formula, space group, case, method, remark, ionisation energy [eV], expt.
Al4BSb5, Imm2, "(100) surface, 8.4 Å film", GGA-PBEsol, -, 4.87, -
SrAl2Si2, P-3m1, "(11-20) surface, 8.4 Å film", PBE+D4, -, 3.64, -
wurtzite cadmium(II) telluride, -, "(11-20) surface, film thickness 6.9 Å", GGA-PBEsol, -, 5.48, CdTe (phase not stated): ionisation energy 5.78 eV (photothreshold)
trigonal ordered GaP0.5Sb0.5, P3m1, "(11-20) surface, film thickness 6.1 Å", GGA-PBEsol, -, 5.03, -
Cd5HgSe3Te3, Cm, "(010) surface, 20.0 Å film", GGA-PBE, -, 5.21, -
trigonal Pd1 Se1 Te1, P3m1, "(11-20) surface, film thickness 4.0 Å", GGA-PBE, -, 4.48, -
wurtzite GeC, P63mc, "(10-10) surface, 11.2 Å film, hydrogen-capped", DFT-LDA, -, 4.43, -
CaZnO2, R-3m, "(11-20) surface, 6.4 Å film", GGA-PBEsol, -, 4.18, -
In3As2Sb, I-4m2, "(100) surface, 8.9 Å film", PW91, -, 4.64, -
tetragonal ordered Zr0.5Ti0.5O2, I-4m2, "(100) surface, film thickness 7.8 Å", r²SCAN+D3(BJ), -, 7.03, -
AgTcO4, I41/a, "(001) surface, 5.5 Å film", DFT-LDA, -, 7.03, -
vacancy-ordered double perovskite rubidium hexachlorotellurate(IV), Fm-3m, "(111) surface, film thickness 18.3 Å", HSE06@PBE, -, 6.62, -
rock-salt magnesium monosulfide, -, "(110) surface, film thickness 9.2 Å", r²SCAN+D3(BJ), -, 5.13, -
orthorhombic N3 Sc2 Y1, Immm, "(010) surface, film thickness 9.4 Å", GGA-PBE, -, 3.33, -
orthorhombic BN (boron nitride), Fmm2, "isolated sheet, 5L", rev-vdW-DF2, -, 6.04, -
Ga4Se3S, -, "Cd substituting for Ga (site 4 of 4) in a sheet, 1 in 16", HSE, doubtful, 6.24, -
trigonal S1 Se2 Sn3, P-3m1, "(10-10) surface, film thickness 7.2 Å", LAK, -, 5.06, -
orthorhombic ordered Ge0.5Si0.5O2, C2221, "(110) surface, film thickness 5.0 Å", r²SCAN, -, 8.78, -
InI, Cmcm, "(010) surface, 6.2 Å film", SCAN, -, 5.11, -
tetragonal strontium titanium oxide, -, "(100) surface, film thickness 8.2 Å", rev-vdW-DF2, -, 6.49, "SrTiO3 (cubic perovskite, Pm-3m): ionisation energy 7.5 eV ((001) face, photoelectron spectroscopy)"
2H-WS2, P63/mmc, "sheet, 3 layers", PBE0@PBE, -, 5.81, "WS2 (R3m): ionisation energy 5.74 eV (film, 1 layer)"
zinc-blende gallium mononitride, -, "(110) surface, film thickness 9.7 Å", GGA-PBEsol, -, 5.71, GaN (P63mc): ionisation energy 7.5 eV (p-type; sum of electron affinity and band gap)
SnSe2 (stannic selenide), -, "substitutional Bi on the Sn site (BiSn) in a sheet, with 14.3% bismuth", HSE03, -, 6.34, -
monoclinic ordered WSe1.5Te0.5, C2/m, "isolated sheet, layer count 1", PBE+D3(BJ), doubtful, 4.72, -